Ga2Al2BiSb3 (C2)
functional: PET-MAD-S 1.6 (machine-learned potential)
transverse speed of sound in a polycrystal: 2.234 km/s
elastic Debye temperature: 238.3 K

MgYGaO4 (Imma)
functional: LDA
remark: doubtful: it includes the strain energy of another functional's geometry
formation energy: -3.0 eV per atom

ordered Ga₁.₅Al₀.₅NP (R3m, No. 160)
functional: PET-OMat-S (machine-learned potential)
bulk modulus: 99 GPa

Ni2SiO4 (Fd-3m), +1.5% biaxial strain in the (111) plane
functional: r²SCAN
remark: without LO-TO splitting
highest zone-center phonon frequency: 821 cm⁻¹
experimental value: unstrained Ni2SiO4 (spinel, Fd-3m): highest zone-centre phonon = 849 cm⁻¹ (Raman)

Si₅C (P3m1, No. 156), 2 GPa
functional: GFN1-xTB (tight binding)
remark: without LO-TO splitting
highest zone-center phonon frequency: 648 cm⁻¹

AgCuHgGeS₄ (I-4, No. 82)
functional: GGA-PBEsol
volume: 21 Å³ per atom

ZnHg4S4Te (I-4)
functional: LC-ωPBE
calculated band gap: 5.4 eV

Co3Si (P63/mmc), +2.4% uniaxial strain along [0001]
functional: GFN1-xTB (tight binding)
remark: without LO-TO splitting
highest zone-center phonon frequency: 382 cm⁻¹

Co₅Al₄Si (P4/mmm, No. 123)
functional: PBEsol+SOC
density of states within about 0.2 eV of the Fermi level: 0.573 states/eV per atom
largest spin moment on one atom: 0.439 μB
largest orbital moment on one atom, in size: 0.014 μB

CaLu₂AlO (P4/mmm, No. 123), same cell size and shape as CaY₂AlO
functional: HSE12s
calculated band gap: 0.0 eV

silver aluminum ditelluride (AgAlTe₂) (Pmn2₁, No. 31), ε_biax = +1.6% in the (100) plane, all other strains zero
functional: r²SCAN
energy relative to the unstrained cell: 4.647 meV/atom
mean in-plane stress, positive in tension: 1.443 GPa

Ba₆S₅Te (C2/m, No. 12)
functional: GGA-PBEsol
volume: 33 Å³ per atom

Ba₂Ag₃Ga (Pmm2, No. 25)
functional: HSE
density of states within about 0.2 eV of the Fermi level: 0.571 states/eV per atom

famatinite Cu3SbS4 (I-42m), +2% uniaxial strain along [100], other dimensions held
functional: r2SCAN+D3(BJ)+SOC
density of states within about 0.2 eV of the Fermi level: 0.151 states/eV per atom
energy relative to the unstrained cell: 2.433 meV/atom
uniaxial stress, positive in tension: 2.042 GPa

Ba2CaC3N6 (C2/m)
functional: GGA-PBEsol
mean electron effective mass: 0.58 electron masses

dilithium disulfide (LiS) (P-1, No. 2)
functional: GW (G₀W₀@HSE06)
calculated band gap: 3.8 eV

Sr4GeSI2 (P2/m)
functional: optB88-vdW
calculated smallest direct gap: 0.209 eV

Y3CoAl3Si2 (P-62m)
functional: PBEsol+DMFT
largest lasting moment of a d shell in the paramagnet: 0.098 μB
largest instantaneous moment of a d shell: 1.413 μB
mass enhancement of the quasiparticles: 1.099

ordered ZnSe₀.₅Te₀.₅ (R3m, No. 160), ε_biax = +3% in the (0001) plane, all other strains zero
functional: r²SCAN
mean distance to the nearest neighbour: 2.546 Å
shortest distance from Te to its first shell of neighbours: 2.649 Å
longest distance from Te to its first shell of neighbours: 2.668 Å

MgSc₃Mn₂ (P4/mmm, No. 123)
functional: r²SCAN
remark: doubtful: it relaxed to a cell whose proportions differ from the given one's by over 8%
volume: 21 Å³ per atom

Ti2Rh (Fd-3m)
functional: rSCAN
formation energy: 0.0 eV per atom

Ag₂MnPbSe₄ (I-42m, No. 121)
functional: PET-OMat-S (machine-learned potential)
shear modulus (Hill average): 5.17 GPa
Young's modulus (Hill average): 14.93 GPa
elastic constant C11: 50.26 GPa
elastic constant C12: 43.67 GPa
elastic constant C13: 40.38 GPa
elastic constant C33: 46.72 GPa

SrAu₄P₂ (R-3m, No. 166)
functional: SCAN
density of states within about 0.2 eV of the Fermi level: 0.197 states/eV per atom

BaSrZn (P4/mmm, No. 123)
functional: r2SCAN+SOC
formation energy: -0.1 eV per atom

In₄NP₃ (R3m, No. 160), (0001) plane strained biaxially by +2%
functional: r²SCAN
lowest optical phonon at the zone centre (negative if imaginary): 43.31 cm⁻¹

zinc germanium diphosphide (ZnGeP₂) (P-4m2, No. 115)
functional: GGA-PBEsol
volume: 20 Å³ per atom
experimental value: ZnGeP2 (I-42d): volume = 20.05 Å³/atom (diffraction)

Zr₃CN (R32, No. 155)
functional: LAK
remark: doubtful: it includes the strain energy of another functional's geometry
formation energy: -1.1 eV per atom

SnGe₄Si (Imm2, No. 44), 1.5 GPa
functional: HSE
calculated band gap: 0.6 eV

HfPtCuIn (F-43m, No. 216)
functional: PET-OMat-S (machine-learned potential)
remark: without LO-TO splitting
highest zone-center phonon frequency: 148 cm⁻¹

ordered Mg₀.₅Zn₀.₅In₂O₄ (R3m, No. 160)
functional: r2SCAN+D3(BJ)-ATM
remark: doubtful
hole mass (harmonic mean over directions): 1.527 m_e

Pb₄HgSTe₄ (R-3m, No. 166)
functional: r²SCAN
volume: 32 Å³ per atom

ordered Mg₀.₇₅Zn₀.₂₅O (P4/nmm, No. 129), ε_biax = -2.25% in the (001) plane, all other strains zero
functional: MS2
calculated smallest direct gap: 4.146 eV